DFT results

## tetragonal InAuPt₂ (P4/mmm)
DFT-r2SCAN results
cell volume per atom: 16.8 Å^3/atom

## orthorhombic GaPdLa (Imm2)
DFT-PBEsol results
cell volume per atom: 21.1 Å^3/atom

## chalcopyrite AlCuTe₂
DFT-PBEsol results
cell volume per atom: 26.9 Å^3/atom

## orthorhombic PdPt₂Si (Fmmm)
DFT-PBEsol results
cell volume per atom: 14.3 Å^3/atom

## rhombohedral AgCu₄Sr (R3m)
DFT-HSE06 results
cell volume per atom: 17.7 Å^3/atom

## tetragonal Lu₄CS₃ (I4/mmm)
DFT-HSE06 results
cell volume per atom: 18.6 Å^3/atom

## trigonal VMoCr₂N₄ (P3m1), +1.6% biaxial strain in the (0001) plane
DFT-HSE06 results
cell volume per atom: 8.7 Å^3/atom

## orthorhombic AuYLaGe (Amm2)
DFT-PBEsol results
cell volume per atom: 25.0 Å^3/atom

## LiNa2BN2 (I4/mmm)
DFT (LDA) results
cell volume per atom: 12.9 Å^3/atom

## cubic ZnRbF₃
DFT-PBEsol results
cell volume per atom: 13.8 Å^3/atom
experiment: ZnRbF3 (P63/mmc): volume 14.50 Å³/atom (diffraction)

## chalcopyrite InCuTe₂, -3% uniaxial strain along [100]
r²SCAN+SOC results
cell volume per atom: 30.1 Å^3/atom
experiment: unstrained InCuTe2 (I-42d): volume 29.33 Å³/atom (diffraction)

## hexagonal Sn₄GaZnRh₆ (P6/mmm)
DFT-PBEsol results
cell volume per atom: 18.5 Å^3/atom

## rhombohedral Al₃CoTi₂ (R3̄m)
TM results
cell volume per atom: 14.5 Å^3/atom

## tetragonal Cu₂BeSiS₄ (I4̄2m)
PET-OMAD-S (machine-learned potential) results
cell volume per atom: 16.3 Å^3/atom

## triclinic PbSnCd₂PSb₃ (P1)
DFT (LDA) results
cell volume per atom: 31.3 Å^3/atom

## rhombohedral AlGaNP (R3m), at 2 GPa
SCAN+rVV10 results
cell volume per atom: 15.1 Å^3/atom

## Ca8SnGeP2 (I4/mmm)
DFT-PBEsol results
cell volume per atom: 28.8 Å^3/atom

## tetragonal Al₄Cu₃Ru (P4/mmm)
MACE-MPA-0 (machine-learned potential) results
cell volume per atom: 13.3 Å^3/atom

## tetragonal SnSi₃ (P4̄m2)
DFT (LDA) results
cell volume per atom: 23.0 Å^3/atom

## NbRu2Al (Fm-3m), -1.6% uniaxial strain along [001]
DFT-PBEsol results
cell volume per atom: 14.3 Å^3/atom
experiment: unstrained NbRu2Al (Fm-3m): volume 14.43 Å³/atom (diffraction)

## Hf2CAs (P63/mmc)
HISS results
cell volume per atom: 15.7 Å^3/atom

## monoclinic RuGe₂ (C2/m), at 5 GPa
DFT-PBEsol results
cell volume per atom: 14.9 Å^3/atom

## hexagonal VRbBr₃ (P6₃/mmc)
HSE03 results
remark: not the ground state
cell volume per atom: 32.1 Å^3/atom
experiment: volume 29.85 Å³/atom (diffraction)

## rhombohedral Hg₂Mg₃Te₅ (R3m)
DFT (LDA) results
cell volume per atom: 32.9 Å^3/atom

## ZrZnAg (P4/nmm)
SCAN+rVV10 results
cell volume per atom: 17.8 Å^3/atom

## TaVN2 (Cmc21)
PET-OMat-S (machine-learned potential) results
cell volume per atom: 9.9 Å^3/atom

## ScN (P42/mnm)
DFT-HSE06 results
cell volume per atom: 14.8 Å^3/atom
experiment: ScN (Fm-3m): volume 10.94 Å³/atom (diffraction)

## triclinic PbSnCl₄ (P1̄)
PET-OMat-S (machine-learned potential) results
cell volume per atom: 30.8 Å^3/atom

## tetragonal Pt₃P₂ (P4̄m2)
r²SCAN+SOC results
cell volume per atom: 15.7 Å^3/atom

## rhombohedral LaSrPSe (R3m), +1.6% biaxial strain in the (0001) plane
DFT-r2SCAN results
cell volume per atom: 30.2 Å^3/atom

## AuAl (P-6m2)
DFT-HSE06 results
cell volume per atom: 18.6 Å^3/atom

## monoclinic Hf₃Se₄Te₂ (C2/m), -4.5% biaxial strain in the (100) plane
rVV10 results
cell volume per atom: 27.4 Å^3/atom